Simulation summary

| formula | symmetry | case | method | remark | result | lab value |
|---|---|---|---|---|---|---|
| rhombohedral C3 Hf4 N1 | No. 166 | (0001) biaxial strain, ε = +1% | DFT-r2SCAN | - | average DOS within approximately ±0.2 eV of the Fermi level 0.137 states/eV per atom | - |
| PtPdSi2 | Pmc21 | - | rev-vdW-DF2 | - | average DOS within approximately ±0.2 eV of the Fermi level 0.245 states/eV per atom | - |
| tetragonal O5 Pb2 Sn2 Te1 | No. 97 | pressurized to 2 GPa | optB88-vdW | - | average DOS within approximately ±0.2 eV of the Fermi level 0.183 states/eV per atom | - |
| rhombohedral F1 Hg2 N1 | No. 160 | - | PBE+D3(BJ) | - | average DOS within approximately ±0.2 eV of the Fermi level 0.295 states/eV per atom; average Fermi velocity 2.796 10⁵ m/s | - |
| L12 Pt$_{3}$Al | - | - | DFT (LDA) | - | average DOS within approximately ±0.2 eV of the Fermi level 0.650 states/eV per atom; average Fermi velocity 3.938 10⁵ m/s | - |
| cubic La3 Tl1 | No. 221 | (001) biaxial strain, ε = +1.5% | r2SCAN+D3(BJ) | - | average DOS within approximately ±0.2 eV of the Fermi level 1.369 states/eV per atom; strain energy 2.023 meV/atom; average of the two in-plane principal stresses (tension taken as positive) 0.748 GPa | - |
| orthorhombic Ba1 Ni1 O1 Se1 | No. 63 | ε_[100] = -1%, uniaxial | DFT-PBE | - | average DOS within approximately ±0.2 eV of the Fermi level 0.729 states/eV per atom; strain energy 0.624 meV/atom; tension-positive uniaxial stress -0.704 GPa | - |
| S1 Se1 Ti1 | - | atomically thin sheet | DFT-PBE | - | average DOS within approximately ±0.2 eV of the Fermi level 0.232 states/eV per atom | - |
| tetragonal Fe1 Pt1 | No. 141 | - | DFT-r2SCAN | - | average DOS within approximately ±0.2 eV of the Fermi level 0.673 states/eV per atom; average Fermi velocity 3.700 10⁵ m/s; spin polarization near the Fermi level -59.83 %; largest on-site spin moment 3.172 Bohr magnetons | Fe1 Pt1 (P4/mmm): ordered moment = 2.8 μB (for Fe) |
| trigonal Al2 C1 Hf4 N1 | No. 164 | (0001) biaxial strain, ε = +1% | DFT (LDA) | - | average DOS within approximately ±0.2 eV of the Fermi level 0.350 states/eV per atom; strain energy 2.773 meV/atom; average of the two in-plane principal stresses (tension taken as positive) 2.931 GPa | - |
| cubic Co3 Fe4 Ni1 | No. 229 | - | DFT (LDA) | - | average DOS within approximately ±0.2 eV of the Fermi level 1.221 states/eV per atom; spin polarization near the Fermi level -74.13 %; largest on-site spin moment 2.639 Bohr magnetons | - |
| hexagonal scandium arsenide | No. 194 | initially wurtzite | DFT-PBEsol | - | average DOS within approximately ±0.2 eV of the Fermi level 0.073 states/eV per atom; E − E$_{rocksalt}$ 265.2 meV/atom | - |
| cubic In1 Pt1 Sn1 | No. 216 | - | RPBE | - | average DOS within approximately ±0.2 eV of the Fermi level 0.333 states/eV per atom; average Fermi velocity 10.04 10⁵ m/s | - |
| niobium | - | - | DFT-PBEsol | - | average DOS within approximately ±0.2 eV of the Fermi level 1.478 states/eV per atom; average Fermi velocity 5.749 10⁵ m/s | - |
| cubic Hg4 Ni1 | No. 229 | - | DFT-PBEsol | doubtful | average DOS within approximately ±0.2 eV of the Fermi level 0.250 states/eV per atom | - |
| tetragonal Ge2 Ni1 Pd2 Ru1 | No. 115 | (001) biaxial strain, ε = -0.5% | AM05 | - | average DOS within approximately ±0.2 eV of the Fermi level 0.756 states/eV per atom | - |
| W | Im-3m | - | DFT-PBEsol | - | average DOS within approximately ±0.2 eV of the Fermi level 0.455 states/eV per atom; average Fermi velocity 8.165 10⁵ m/s; Voigt–Reuss–Hill shear modulus 156.2 GPa; E$_{Hill}$ 404.0 GPa; elastic modulus C$_{11}$ 545.5 GPa; elastic modulus C$_{12}$ 215.8 GPa | shear modulus = 150 GPa, Young's modulus = 410 GPa (bcc), C11 = 523.3 GPa (single crystal, 298 K), C12 = 198 GPa (bcc, single crystal, 298 K) |
| PbHg2SSe2 | P-3m1 | - | DFT-PBEsol | - | average DOS within approximately ±0.2 eV of the Fermi level 0.169 states/eV per atom | - |
| orthorhombic Al1 N1 Zr3 | No. 63 | (001) biaxial strain, ε = -1.5% | DFT-PBE | - | average DOS within approximately ±0.2 eV of the Fermi level 0.606 states/eV per atom; strain energy 7.172 meV/atom; average of the two in-plane principal stresses (tension taken as positive) -4.298 GPa | - |
| Cr2ZrTiN4 | Pmm2 | - | DFT (LDA) | - | average DOS within approximately ±0.2 eV of the Fermi level 0.308 states/eV per atom; spin polarization near the Fermi level -34.98 %; largest on-site spin moment 2.041 Bohr magnetons | - |
| monoclinic tungsten diarsenide | No. 12 | - | r2SCAN+rVV10 | - | average DOS within approximately ±0.2 eV of the Fermi level 0.379 states/eV per atom | - |
| 3R-niobium disulfide | - | - | DFT (LDA) | - | average DOS within approximately ±0.2 eV of the Fermi level 0.838 states/eV per atom; average Fermi velocity 2.636 10⁵ m/s; Voigt–Reuss–Hill shear modulus 32.39 GPa; E$_{Hill}$ 82.75 GPa; elastic modulus C$_{11}$ 193.8 GPa; elastic modulus C$_{12}$ 67.33 GPa | - |
| trigonal Ag1 Al1 F1 N1 | No. 156 | - | optB88-vdW | - | average DOS within approximately ±0.2 eV of the Fermi level 0.499 states/eV per atom; average Fermi velocity 2.951 10⁵ m/s | - |
| monoclinic Ge1 Si3 Ti2 V2 | No. 6 | +2.4% axial strain along [100] at fixed cross-section | rSCAN | - | average DOS within approximately ±0.2 eV of the Fermi level 0.655 states/eV per atom | - |